Simulation summary

crystal  space group  case  theory  atomic volume [Å³/atom]  lab value
CdFe3N4  Pc  -  PBEsol  10.4  -
Cd2Hg3S5  R3m  -1.2% uniaxial strain along [1-100]  Stillinger-Weber (force field)  24.9  -
AgHgSI  Pmma  -  r2SCAN  29.9  volume 29.06 Å³/atom (diffraction)
Pt7Si  Fm-3m  -  r2SCAN  15.0  -